Computed values

* Sn2Si3Ge5 (Imm2), +3% uniaxial strain along [010]: GFN1-xTB (tight binding) energy relative to the unstrained structure 5.904 meV/atom, σ (uniaxial, tension positive) 2.516 GPa
* Al2 Cu1 O4 (Fd-3m): r2SCAN DOS near EF (about ±0.4 eV) 0.424 states/eV per atom, degree of spin polarisation around EF -96.63 %, largest atomic spin magnetic moment 0.666 μB
* Cl6 Sn1 Tl2 (Fm-3m), biaxial ε∥ = -3.6%, (001) plane: MACE-MPA-0 (machine-learned potential) cell volume per atom 28.8 Å^3/atom; vs measured: unstrained Cl6 Sn1 Tl2 (Fm-3m): volume 27.53 Å³/atom (diffraction)
* cubic perovskite SrNbO3 (Pm-3m): PBE (remark: without LO-TO splitting) top zone-centre optical mode 581 cm^-1
* GaTe, sheet, +3% uniaxial strain in its plane, at right angles to a shortest lattice vector: WC (remark: doubtful) conduction-band effective mass 0.28 mₑ
* GeSi7 (Cm), started as P1: SevenNet-0 (machine-learned potential) cell volume per atom 20.8 Å^3/atom
* As1 Ga1: GFN1-xTB (tight binding) cell volume per atom 24.1 Å^3/atom; vs measured: volume 22.59 Å³/atom (diffraction)
* ordered GaP0.5As0.5 (P3m1), at the lattice parameters of Al2PAs: PBEsol (remark: without LO-TO splitting) top zone-centre optical mode 344 cm^-1
* Hf1 N4 V2 W1 (P3m1): PET-OMat-S (machine-learned potential) cell volume per atom 9.9 Å^3/atom
* Pt6 Si2 Ti1 (P-6): PET-OMat-S (machine-learned potential) (remark: without LO-TO splitting) top zone-centre optical mode 328 cm^-1
* Bi3 Sb1 Te6, 2D sheet, biaxially strained in plane by +1.6%: PBEsol ionisation energy 5.33 eV
* HfTa5C6 (C2/m), +2.25% shear strain between [010] and [001]: PBE mean distance to the closest neighbouring atom 2.229 Å, distance from hafnium to the closest atom in its first coordination shell 2.268 Å, longest Hf bond length in the first coordination shell 2.299 Å
* Cu1 Mg1 O6 Zn4 (P3m1): PBE net magnetic moment μ 0.04 μB per atom
* Br1 Cr1 S1 (Pmmn), under 2 GPa pressure: PBEsol (remark: doubtful: the gap is so narrow that the bands may be crossed or inverted) calculated E_gap 0.14 eV; vs measured: Br1 Cr1 S1 (FeOCl-type layered, Pmmn) at ambient pressure: band gap 1.54 eV (scanning tunnelling spectroscopy)
* zinc blende CdS: PBEsol (remark: doubtful) average electronic part of the relative permittivity 6.537, directionally averaged long-wavelength refractive index 2.557; vs measured: electronic permittivity 5.27 (zincblende), refractive index 2.5 (hawleyite, at 589 nm)
* O8 Rb1 Ru4 (I4/m), +3.6% equibiaxial strain in (001), other strain components zero: PET-OMAD-S (machine-learned potential) energy relative to the unstrained structure 24.79 meV/atom, mean in-plane normal stress in the tension-positive convention 8.972 GPa
* ordered GeSe0.5Te0.5, 2D sheet, +2% in-plane uniaxial strain perpendicular to the shortest lattice vector: rev-vdW-DF2 calculated minimum direct energy gap 0.741 eV
* Cu1 Ni2 (I4/mmm), biaxial ε∥ = +2%, (001) plane: PBEsol length of lattice vector a 2.518 Å, length of lattice vector c 10.23 Å, volumetric mass density 9.268 g/cm3, mean distance to the closest neighbouring atom 2.440 Å, distance from nickel to the closest atom in its first coordination shell 2.416 Å, longest Ni bond length in the first coordination shell 2.518 Å
* La2 O3 (P-3m1), biaxial ε∥ = +2.4%, (10-10) plane: PBE cell volume per atom 17.1 Å^3/atom; vs measured: unstrained La2 O3 (Ia-3): volume 18.62 Å³/atom (diffraction)
* L10 TiAl: r2SCAN (remark: without LO-TO splitting) top zone-centre optical mode 316 cm^-1
* Ge3 Ta2 W1 (Cmcm): LDA (remark: doubtful: it includes the strain energy of another functional's geometry) ΔHf 0.27 eV atom⁻¹
* O3 Pb1 Zr1 (P4mm): PBE ΔHf -2.61 eV atom⁻¹
* Fe3 Li2 O8 Te1 (P63mc), biaxial ε∥ = +3%, (0001) plane: PBE DOS near EF (about ±0.4 eV) 0.469 states/eV per atom, degree of spin polarisation around EF -45.86 %, largest atomic spin magnetic moment 3.894 μB, energy relative to the unstrained structure 10.01 meV/atom, mean in-plane normal stress in the tension-positive convention 5.420 GPa
* Ca1 Cu4 Li1 (Cmmm): MACE-MPA-0 (machine-learned potential) cell volume per atom 16.1 Å^3/atom
* beta-MgCl2 (P-3m1), +1.5% biaxial strain in the (0001) plane: GW (G0W0 from PBE) calculated E_gap 7.91 eV; vs measured: unstrained MgCl2 (R-3m): band gap 9.2 eV
* In3Ga2AlSb6 (P3m1): WC (remark: doubtful: it includes the strain energy of another functional's geometry) ΔHf -0.07 eV atom⁻¹
* As1 Cs3 (P63/mmc): PBEsol (remark: doubtful) DOS near EF (about ±0.2 eV) 0.193 states/eV per atom
* cubic NbC: PBE volumetric mass density 7.720 g/cm3, mean distance to the closest neighbouring atom 2.243 Å, length of lattice vector a 4.486 Å, ⟨d⟩ from the Nb site to its 6 NNs 2.243 Å; vs measured: density 7.82 g/cm³ (cubic, theoretical (fully dense)), a = 4.471 Å (before irradiation)
* Cd1 S1 Se1 Zn1 (P3m1), biaxial ε∥ = -0.5%, (0001) plane: PBE (remark: doubtful) static relative permittivity 10.2
* Ag1 Cu2 Sb1 (P3m1), ε_[11-20] = -0.75%, uniaxial: PBE cell volume per atom 17.7 Å^3/atom
* Nb1 O4 V1 (I-4m2): PBEsol ΔHf -2.52 eV atom⁻¹
* In1 Mn6 Sb1 (P-6m2), spin polarisation off: MS2 DOS near EF (about ±0.2 eV) 2.008 states/eV per atom